| Crystal | Symmetry | System | Method | Result | expt. |
|---|---|---|---|---|---|
| SnSi2Ge3 | P3m1 | Al substituting for Sn (site 1 of 2), 1 in 8 | r2SCAN | lattice constant a 4.021 Å; lattice constant c 20.10 Å; mean distance from the doped site to its 4 nearest neighbours 2.443 Å; change in volume per atom -1.044 % | - |
| trigonal ordered Hg0.5Zn0.5Te0.5Se0.5 | P3m1 | - | PBE | lattice constant a 4.363 Å; lattice constant c 7.277 Å; density 6.541 g/cm³; mean distance to the nearest neighbour 2.643 Å; mean distance from Te to its 4 nearest neighbours 2.775 Å | - |
| MgCdS2 | R-3m | Al substituting for Cd, 1 in 7 | r2SCAN | lattice constant a 3.761 Å; lattice constant c 18.40 Å; mean distance from the doped site to its 6 nearest neighbours 2.518 Å; change in volume per atom -1.115 % | - |
| rhombohedral silicon carbide | R-3m | - | PBE | lattice constant a 3.097 Å; lattice constant c 16.02 Å | - |
| rhombohedral ordered Ge1.5Si1.5N4 | R3 | antimony dopant on a germanium site, substituted fraction x = 1/6 | LDA | lattice constant a 9.397 Å; lattice constant c 5.845 Å; mean distance from the doped site to its 4 nearest neighbours 2.030 Å; change in volume per atom 3.000 % | - |
| monoclinic ordered NiGe0.125Si0.875 | Cm | - | r2SCAN | lattice constant a 11.21 Å; lattice constant b 6.664 Å; lattice constant c 5.173 Å; β of the conventional cell 90.06 ° | - |
| güggenite (Cu2MgO3) | - | - | PBEsol | lattice constant a 4.024 Å; lattice constant b 9.312 Å; lattice constant c 3.181 Å | a = 4, b = 9.35, c = 3.19 Å (diffraction, on the paper's own axes) |
| monoclinic C2N3Ti5 | C2/m | tungsten dopant on a titanium site (next to 4 C and 2 N), substituted fraction x = 1/15 | PBE | lattice constant a 10.04 Å; lattice constant b 3.025 Å; lattice constant c 7.432 Å; mean distance from the doped site to its 6 nearest neighbours 2.159 Å; change in volume per atom 0.192 % | - |
| tetragonal ordered Zr0.5Ti0.5H | P-4m2 | - | PBE | lattice constant a 3.102 Å; lattice constant c 9.597 Å | - |
| rhombohedral AgCo | R-3m | - | PBEsol | lattice constant a 2.670 Å; lattice constant c 13.36 Å; density 10.07 g/cm³; mean distance to the nearest neighbour 2.670 Å; shortest distance between two atoms 2.670 Å | - |
| antifluorite Li2S | Fm-3m | - | PBEsol | lattice constant a 5.655 Å; density 1.688 g/cm³; mean distance to the nearest neighbour 2.449 Å; mean distance from S to its 8 nearest neighbours 2.449 Å | a = 5.71 Å (fluorite, X-ray diffraction), density = 1.66 g/cm³ |
| trigonal Al2Ga3N6Sc | P31m | - | PBE | lattice constant a 5.630 Å; lattice constant c 5.157 Å | - |
| orthorhombic AsBrCaMg | Pmm2 | phosphorus dopant on an arsenic site, substituted fraction x = 1/8 | PBE | lattice constant a 4.566 Å; lattice constant b 4.739 Å; lattice constant c 6.158 Å; mean distance from the doped site to its 4 nearest neighbours 2.600 Å; change in volume per atom -0.579 % | - |
| magnesium selenide | - | slab model of the (11-20) surface, thickness t ≈ 8 Å | r2SCAN | lattice constant a 6.813 Å; lattice constant b 7.313 Å; mean distance to the nearest neighbour 2.514 Å; height between the outermost atoms 6.628 Å | - |
| tetragonal Al2CoRh | P4/mmm | nickel dopant on a rhodium site, substituted fraction x = 1/8 | PBE | lattice constant a 4.134 Å; lattice constant c 2.943 Å; mean distance from the doped site to its 8 nearest neighbours 2.507 Å; change in volume per atom -0.644 % | - |
| CoPtNi | Imm2 | - | PBE | lattice constant a 2.653 Å; lattice constant b 3.631 Å; lattice constant c 7.874 Å; density 13.69 g/cm³; mean distance to the nearest neighbour 2.568 Å; shortest distance between two atoms 2.564 Å | - |